Computed values

compound	symmetry	case	measured	theory	remark	result
tetragonal Ti$_{2}$FePd$_{9}$	#123	[001], [100] shear strain component = +3%	-	HSE12s	-	magnetic moment 0.39 μ_B/atom
CoNi3Sn2	P-3m1	-	-	HSE06	-	cell volume per atom 13.4 Å³ per atom
tetragonal SrCuMnGe$_{2}$	#119	-	-	PBEsol	without LO-TO splitting	highest optical phonon frequency at Γ 248 cm⁻¹
ε-Co$_{3}$N	-	-	-	MS1	-	magnetic moment 0.79 μ_B/atom
cubic Ba$_{2}$BiTaO$_{6}$	#225	-	Ba2BiTaO6 (R-3): band gap 3.2 eV (film, 40 nm, optical absorption)	PBEsol	-	computed bandgap energy 2.46 eV
Ag2CdSnTeS2Se	Cm	+2.4% uniaxial strain along [010]	-	r2SCAN	-	E(ε) − E(0) 1.973 meV per atom; stress along the uniaxial loading direction (positive for tension) 0.981 GPa
orthorhombic VSi$_{2}$C$_{3}$	#36	-	-	PBEsol	-	computed bandgap energy 0.00 eV
trigonal Ni$_{3}$AgCu$_{2}$	#156	-	-	PBEsol+SOC	-	magnetic moment 0.20 μ_B/atom
tetragonal SmMn$_{2}$Sn$_{2}$	#139	cell parameters taken from SmMn$_{2}$Ge$_{2}$	-	HSE06	-	density of states N(E) averaged over approximately E$_{F}$ ± 0.2 eV 0.521 states/eV per atom; near-E$_{F}$ spin polarization 33.95 %; max. atomic spin moment m$_{s}$ 5.710 μ_B
zinc-blende CdSe	-	-	CdSe (F-43m): electron mass 0.119 m_e (film, doped, 10.5 nm, 4.2 K, cyclotron resonance)	HSE06	-	average electron effective mass 0.11 m0
trigonal Ta$_{2}$TiSiC$_{4}$	#156	-	-	PBEsol+DMFT	-	maximum PM-phase persistent d-shell moment 0.106 μ_B; largest instantaneous d-shell magnetic moment 1.476 μ_B; mass enhancement m*/m 1.044
ScInCS	P2/m	-	-	r2SCAN	-	formation energy -0.64 eV per atom